Calculated properties

Within DFT (LDA), Al$_4$Ga$_3$As$_7$ [R3m] (applied [1$\bar{1}$00]–[0001] shear of +1.5%) is found to have a CBM effective mass of 0.05 m₀.
Within PET-MAD-S 1.6 (machine-learned potential), In2Ga2S3Se [Pm] (remark: without LO-TO splitting) is found to have a highest-frequency Γ mode without LO–TO splitting of 365 cm-1.
copper(I) oxide (Cu$_2$O) [Pn$\bar{3}$m] was studied in GW (G₀W₀@PBE), where its calculated E$_g$^dir equals 1.005 eV. Experimentally, Cu2O (Pn-3m) has a band gap of 2.17 eV (cubic, 298 K).
Within DFT-PBEsol, BaSrTi2O6 [Imm2] (+2.4% uniaxial strain along [100], other dimensions held) is found to have a mean nearest-neighbour (NN) spacing of 2.051 angstrom, a min. Ti–1NN distance of 1.870 angstrom and a longest Ti–neighbour distance in the first coordination sphere of 2.140 angstrom.
CuZnH$_2$ [P4/mmm] was studied in PET-OMAD-S (machine-learned potential), where its C11 equals 128.0 GPa, its C12 equals 133.0 GPa, its C13 equals 53.49 GPa, its C33 equals 204.1 GPa and its C44 equals -15.53 GPa.
ordered Ta$_{0.375}$Nb$_{0.625}$P [P3m1] was studied in DFT (r2SCAN), where its average DOS within approximately ±0.4 eV of the Fermi level equals 0.234 states/eV per atom.
Ta$_2$TiC$_3$ [C2/m] (ε_[100] = -3%, uniaxial) was studied in DFT-PBEsol, where its a-axis lattice constant equals 13.16 angstrom, its length of lattice vector b equals 3.128 angstrom, its cell parameter along the c axis equals 6.238 angstrom, its calculated density equals 11.81 g/cm³, its mean nearest-neighbour (NN) spacing equals 2.127 angstrom and its min. C–1NN distance equals 2.101 angstrom.
Nb6As5P [C2] (+3% biaxial strain in the (001) plane, other dimensions held) was studied in DFT-PBEsol, where its strain energy per atom equals 37.72 meV/atom and its average in-plane stress (tensile positive) equals 11.40 GPa.
Within DFT-PBE, PtPdIn2 [C2/m] is found to have an average In-site bond length (12 nearest neighbors) of 3.001 angstrom.
Within hybrid DFT (HSE06), YAl$_3$In$_2$N$_6$ [P3m1] is found to have a calculated band gap E$_g$ of 2.28 eV.
Within DFT-PBE, ordered In$_{0.25}$Sc$_{0.5}$Ga$_{0.25}$N [I$\bar{4}$m2] (applied [100]–[001] shear of +4.5%) is found to have a mean nearest-neighbour (NN) spacing of 2.167 angstrom, a min. In–1NN distance of 2.265 angstrom and a longest In–neighbour distance in the first coordination sphere of 2.309 angstrom.
AuSn$_4$ [Ccce] (ε_[001] = +1.2%, uniaxial) was studied in DFT (LDA), where its calculated band gap E$_g$ equals 0.00 eV.
MoPF [P$\bar{6}$m2] was studied in PBE+D3(BJ), where its volume per atom equals 14.5 Å3/atom.
Within DFT-PBE, Na$_3$HfF$_8$ [Cmcm] ((010) plane strained biaxially by -4.5%, remaining dimensions unchanged) is found to have a strain energy per atom of 18.29 meV/atom and an average in-plane stress (tensile positive) of -3.912 GPa.
Within DFT-PBEsol, a sheet of ZrSe2 is found to have a ΔH$_f$ of -1.32 eV per atom.
PtSn$_2$ [P31m] (constrained to the PtBi$_2$ lattice) was studied in DFT-PBE, where its average DOS within approximately ±0.4 eV of the Fermi level equals 0.577 states/eV per atom.
ordered Hf$_{0.5}$Zr$_{0.5}$O$_2$ [Pc] was studied in hybrid DFT (HSE06), where its calculated E$_g$^dir equals 5.958 eV.
CoNbSe$_4$ [P$\bar{6}$m2] ((0001) plane strained biaxially by -1.5%, remaining dimensions unchanged) was studied in vdW-DF-C09, where its average DOS within approximately ±0.2 eV of the Fermi level equals 0.744 states/eV per atom, its strain energy per atom equals 5.582 meV/atom and its average in-plane stress (tensile positive) equals -3.312 GPa.
Within DFT (r2SCAN), LiBiTeO6 [Imma] is found to have a volume per atom of 15.4 Å3/atom.
Within DFT-PBEsol, praseodymium cuprate (Pr$_2$CuO$_4$) [I4/mmm] (ε_[100] = -1%, uniaxial) is found to have a spin polarisation near the Fermi level of 96.01 %, a maximum local spin moment of 1.688 Bohr magnetons and a uniaxial stress (tension positive) of -1.807 GPa. In experiments on unstrained Pr2CuO4 (I4/mmm), the ordered moment is 0.4 μB (for Cu, neutron diffraction).
Within r²SCAN+D4, a sheet of InSe (+1% biaxial strain in its plane) is found to have a strain energy per atom of 1.482 meV/atom and a mean in-plane stress (σ$_{xx}$ + σ$_{yy}$)/2 (negative in compression) of 0.728 N/m.
A sheet of WMoSe3S was studied in DFT-PBEsol (remark: doubtful), where its ionization potential equals 5.52 eV.
Within rev-vdW-DF2, PtCo$_3$Ge$_2$Si$_2$ [Pm] (pressurized to 3 GPa) (remark: doubtful: the average over energy may be far from the value at the Fermi level itself, and can even change the other way) is found to have an average DOS within approximately ±0.2 eV of the Fermi level of 0.451 states/eV per atom.
InTaSe4 [P-6m2] was studied in PET-OMat-S (machine-learned potential) (remark: doubtful: it includes the strain energy of another functional's geometry), where its ΔH$_f$ equals -0.39 eV per atom.